DFT results

B6Mo2Ni21 (Fm-3m) by DFT-r2SCAN => bulk modulus 262 GPa
GaO (gallium monoxide) (Pbca) by DFT-r2SCAN => bulk modulus 82 GPa
CePO4 (cerium orthophosphate) (P21/c) by r2SCAN+U => bulk modulus 119 GPa; vs measured: bulk modulus 121 GPa (polycrystal)
As8Bi14PbS12Tc (Cm) by r2SCAN+rVV10 => bulk modulus 41 GPa